Calculated properties

formula; symmetry; case; experiment; method; remark; result
PdAgCuBi; #156; -; -; PET-OMAD-S (machine-learned potential); without LO-TO splitting; top zone-centre optical mode 191 cm^-1
Mn2Ru3Si3; Pbam; -; -; PBE; -; "cell parameter a 5.307 Å; lattice parameter b 9.951 Å; lattice parameter c 3.885 Å"
ordered GaTe₀.₅Se₀.₅; #187; at 3 GPa; -; r²SCAN+D3(BJ); -; mean atomic volume 25.2 A^3/atom
ordered Hf₀.₂₅Ti₀.₇₅Si; #26; -; -; PET-OMAD-S (machine-learned potential); -; relative energy E_rel (reference: P21/m ordering) 3.757 meV/atom
Cd3In2SiO8; Cm; +2% biaxial strain in the (100) plane; -; PBE; -; "longest In–neighbour distance in the first coordination sphere 2.569 Å; (100) out-of-plane strain -1.761 %"
ordered Ga₀.₅Al₀.₅Bi; #156; -3% uniaxial strain along [0001]; -; PBE; -; "mean density of states in a window of roughly ±0.2 eV centred on EF 0.053 states/eV per atom; E_strained − E_unstrained 7.069 meV/atom; axial stress under uniaxial loading (tensile positive) -2.250 GPa"
W; Im-3m; -; volume = 15.85 Å³/atom (diffraction); LDA; -; mean atomic volume 15.4 A^3/atom
ordered FeS₀.₅Se₀.₅; #11; -3% uniaxial strain along [100]; -; PBE; -; net magnetization 0.01 μ_B/atom
CdMn₃S₄; #164; at 1.5 GPa; -; PBE; doubtful; "mean density of states in a window of roughly ±0.2 eV centred on EF 0.050 states/eV per atom; spin polarization ratio near the Fermi energy 2.81 %"
ordered Hf₀.₂₅Zr₀.₇₅S₂; #38; -; -; HSE06@PBE; -; theoretical Eg (direct) 1.994 eV
LuIn3; Pm-3m; -; -; PBEsol; -; mean density of states in a window of roughly ±0.2 eV centred on EF 0.431 states/eV per atom
TaWCo6; P-6m2; -2.4% biaxial strain in the (11-20) plane; -; PBEsol; -; "mean density of states in a window of roughly ±0.2 eV centred on EF 0.899 states/eV per atom; E_strained − E_unstrained 25.07 meV/atom"
WMnO₄; #65; -; WMnO4 (P2/c): bulk modulus = 131 GPa (single crystal, high-pressure single-crystal diffraction of Macavei and Schulz); SevenNet-0 (machine-learned potential); -; K0 121 GPa
InGaPSb; #160; -0.5% biaxial strain in the (0001) plane; -; PET-OMAD-S (machine-learned potential); -; lowest optical-branch frequency at the BZ center (negative for an imaginary mode) 30.94 cm^-1
PtPdGeSi; P21/m; -; -; LDA; -; mean density of states in a window of roughly ±0.2 eV centred on EF 0.285 states/eV per atom
La₂Sb; #139; -; volume = 32.32 Å³/atom (diffraction); PBE; -; mean atomic volume 33.6 A^3/atom
TiTaMo₄; #10; -1.5% biaxial strain in the (001) plane; -; PBE; -; "mean density of states in a window of roughly ±0.2 eV centred on EF 0.821 states/eV per atom; E_strained − E_unstrained 7.257 meV/atom; direction-averaged in-plane stress σip (positive for tension) -4.734 GPa"
zeta-dimanganese nitride; -; -1.2% uniaxial strain along [001]; unstrained Mn2N (orthorhombic, Pbcn): ordered moment = 1.6 μB (for Mn, 120 K); PBE; -; "mean density of states in a window of roughly ±0.4 eV centred on EF 0.784 states/eV per atom; spin polarization ratio near the Fermi energy 4.98 %; highest spin magnetic moment among all atomic sites 1.845 μB; E_strained − E_unstrained 1.130 meV/atom; axial stress under uniaxial loading (tensile positive) -2.929 GPa"
W₂MoGeSi₅; #8; -; -; LAK; -; mean atomic volume 13.8 A^3/atom
CsScNb₂O₇; #123; -; -; MACE-MPA-0 (machine-learned potential); -; mean atomic volume 15.7 A^3/atom
Na3SbO4; P-43n; -2% biaxial strain in the (111) plane; -; HSE06@PBE; -; theoretical Eg (direct) 4.058 eV
Co₂NiSi₆; #65; -; -; PBEsol; doubtful: it includes the strain energy of another functional's geometry; relative energy E_rel (reference: I4/mmm ordering) -3.018 meV/atom
Fe3PdPtNi; P3m1; on the lattice of Fe3CoPtNi; -; LDA; doubtful; net magnetization 1.52 μ_B/atom
WS2; -; sheet, -0.8% biaxial strain in its plane; -; r²SCAN; -; electron affinity χ 3.83 eV
VFeIrGe; F-43m; -; -; RPBE; not the ground state; net magnetization 0.49 μ_B/atom
Ti₄Co₇Ge₆; #229; -; -; MACE-MPA-0 (machine-learned potential); -; mean atomic volume 13.2 A^3/atom
InAlN2; Cm; -; Al0.5In0.5N (alloy, wurtzite, P63mc): optical gap = 2.56 eV (film, sputtered on sapphire, degenerate n-type 10^20-10^21 cm-3, Burstein-Moss shifted); HSE06@PBE; -; theoretical band-gap energy 2.26 eV
Th₃Ge₂; #127; -2.25% biaxial strain in the (001) plane, other dimensions held; -; PBEsol; -; "mean density of states in a window of roughly ±0.2 eV centred on EF 0.815 states/eV per atom; E_strained − E_unstrained 18.45 meV/atom; direction-averaged in-plane stress σip (positive for tension) -5.397 GPa"
Mg₂GeSiO₆; #9; +1.5% shear strain between [100] and [010]; -; PBEsol; -; effective mass of electrons 0.43 m_0
Ag₃Cu₉Sn₄; #6; -; -; PBE; -; "d_min(Sn–first shell) 2.684 Å; longest Sn–neighbour distance in the first coordination sphere 3.072 Å"
Ti₃Fe₃Sn₂; #187; -; -; revTPSS; -; "mean density of states in a window of roughly ±0.2 eV centred on EF 0.999 states/eV per atom; spin polarization ratio near the Fermi energy 2.13 %; highest spin magnetic moment among all atomic sites 2.063 μB"
titanium orthosilicate; #216; started as F-43m; -; r²SCAN; doubtful; hole eff. mass (directional harmonic avg.) 1.663 m_0